DFT results

Q: What does PBEsol give for rhombohedral titanium vanadium oxide TiV$_3$O$_6$ (No. 146) (ε$_{biax}$ = +1% in the (0001) plane)?
A: The DOS at the Fermi level is 0.592 states/eV per atom, the near-E$_F$ spin polarization is 34.10 %, the maximum atom-resolved spin moment is 1.251 Bohr magnetons, the ΔE vs. the undeformed cell is 1.789 meV/atom and the half-trace of the in-plane stress tensor (compression negative) is 2.897 GPa.

Q: What does PBE give for Y2HfNbO7 (Cm)?
A: The E$_{form}$ is -3.16 eV per atom.

Task: estimate the r²SCAN result for cubic barium chromium manganese oxide Ba$_2$CrMnO$_6$ (No. 225).
Answer: total magnetic moment per atom 0.10 Bohr magnetons per atom

Task: estimate the PBE0@PBE result for monoclinic Ge$_4$SSe$_2$Te (No. 6) (-2% [100] uniaxial strain) (remark: doubtful: the k-points may have missed a band edge, or a crossing of bands).
Answer: calculated energy gap 1.64 eV

Task: estimate the PBEsol result for rhombohedral ordered ZnS$_{0.2}$Te$_{0.8}$ (No. 160).
Answer: conduction-band effective mass 0.11 m0

Task: estimate the LDA result for wurtzite GaAs (No. 186) (remark: without LO-TO splitting).
Answer: highest phonon wavenumber at q = 0 (without LO–TO splitting) 275 cm^-1
In the lab, GaAs (P63mc) shows a highest zone-centre phonon of 267 cm⁻¹ (nanostructure, Raman scattering at room temperature).

Task: estimate the r²SCAN+rVV10 result for rhombohedral GaBAsP (No. 160) (+0.75% [1-100] uniaxial strain) (remark: without LO-TO splitting).
Answer: highest phonon wavenumber at q = 0 (without LO–TO splitting) 718 cm^-1

Task: estimate the SevenNet-0 (machine-learned potential) result for orthorhombic ordered Sn$_{0.5}$Si$_{0.5}$O$_2$ (No. 30) (remark: doubtful: it relaxed to a cell whose proportions differ from the given one's by over 8%).
Answer: average volume per atom 10.7 A^3/atom